Calculated properties

Formula; Space group; Case; Method; Result; experiment
Ir4Cu3O12; Im-3; Sn substituting for Cu, 1 in 6; r²SCAN; density of states within about 0.4 eV of the Fermi energy 0.612 states/eV per atom; -
Ir12Hf3Sc; #123; neutral vacant Ir site (site 1 of 5), 32-atom cell; v2-sregTM; density of states within about 0.4 eV of the Fermi energy 0.809 states/eV per atom; -
Ti2NbB4; Immm; Zr substituting for Nb, 1 in 5; r²SCAN; density of states within about 0.4 eV of the Fermi energy 0.295 states/eV per atom; -
calcium monoaluminate (CaAl2O4); #11; -; r²SCAN; "lattice constant a 5.559 Å; b-axis length 3.762 Å; c lattice constant 7.052 Å; angle β between the conventional lattice vectors a and c 101.4 degrees"; a = 5.556, b = 3.763, c = 7.056 Å (on the paper's own axes)